{"formula": "HfWCN", "sg": "P3m1", "xc": "PET-OMAD-S (machine-learned potential)", "compression modulus [GPa]": 286}
{"formula": "zincblende boron phosphide", "sg": "F4̄3m, no. 216", "case": "-1% axial strain in the [111] direction", "xc": "DFT (PBEsol)", "remark": "without LO-TO splitting", "highest phonon wavenumber at q = 0 (without LO–TO splitting) [cm-1]": 826, "lab value": "unstrained BP (zinc blende, F-43m): highest zone-centre phonon 794 cm⁻¹ (300 K, Raman scattering)"}
{"formula": "NbRu₂Al", "sg": "P4/mmm, no. 123", "xc": "DFT (PBEsol)", "enthalpy of formation [eV atom⁻¹]": -0.57}
{"formula": "AlNbC", "sg": "R3m, no. 160", "xc": "optB88-vdW", "remark": "doubtful: it includes the strain energy of another functional's geometry", "enthalpy of formation [eV atom⁻¹]": -0.32}